Simulation summary

Indium at the germanium position (In_Ge) in Hf₂Ge in I4/mcm (1 in 8) was studied in MS0, where its density of states within about 0.4 eV of the Fermi energy equals 0.501 states/eV per atom. Zn₅PtY₆ in Cmmm was studied in PBEsol, where its density of states within about 0.4 eV of the Fermi energy equals 0.736 states/eV per atom, its Voigt–Reuss–Hill shear modulus equals 35.67 GPa, its VRH Young's modulus equals 92.27 GPa, its Hill-averaged Poisson ratio equals 0.293, its v_L (polycrystal) equals 4.240 km s⁻¹ and its transverse elastic wave velocity in the polycrystal equals 2.292 km s⁻¹. Measurements on Fe2B (I4/mcm) find an ordered moment of 1.9 μB (tetragonal CuAl2-type, for Fe). tetragonal Fe2B in I4/mcm was studied in optB86b-vdW, where its density of states within about 0.4 eV of the Fermi energy equals 0.840 states/eV per atom, its degree of spin polarisation around E_F equals -16.74 % and its largest single-site spin moment (m_max) equals 1.867 Bohr magnetons. Neutral molybdenum on the titanium site (Mo_Ti) in BiMoTi₂ in P4/mmm (32-atom cell) was studied in r2SCAN, where its density of states within about 0.4 eV of the Fermi energy equals 0.685 states/eV per atom. Within v2-sregTM, Cu substituting for Pd in MgPdNiIn in F-43m (12.5% Cu) is found to have a density of states within about 0.4 eV of the Fermi energy of 0.494 states/eV per atom. AlTa₄C₃ MAX phase was studied in WC, where its density of states within about 0.4 eV of the Fermi energy equals 0.306 states/eV per atom. ZnRh₂Hf in Fm3̄m was studied in GAM, where its density of states within about 0.4 eV of the Fermi energy equals 0.276 states/eV per atom. Within r2SCAN, Sb substituting for Si in Ag2CuSiS4 in I-4 (1 in 4) is found to have a density of states within about 0.4 eV of the Fermi energy of 0.543 states/eV per atom. Within r2SCAN+D3(BJ), molybdenum at the tungsten position (Mo_W) (site 1 of 3) in W₃TaSe₇Te in P3m1 (8.33% Mo) (remark: doubtful: the cells may be in different spin or electronic states, so their differences needn't come from the stated change) is found to have a density of states within about 0.4 eV of the Fermi energy of 0.189 states/eV per atom. Ti substituting for V (site 1 of 2) in V4MoRh5 in P4/mmm (25% Ti) was studied in r2SCAN-L, where its density of states within about 0.4 eV of the Fermi energy equals 1.051 states/eV per atom. ditungsten boride (W₂B) in I4/mcm was studied in revTPSS, where its density of states within about 0.4 eV of the Fermi energy equals 0.543 states/eV per atom. Within LDA, a neutral palladium monovacancy (V_Pd) in PdTi₂Si₂ in P4/mbm (30-atom cell) is found to have a density of states within about 0.4 eV of the Fermi energy of 0.680 states/eV per atom.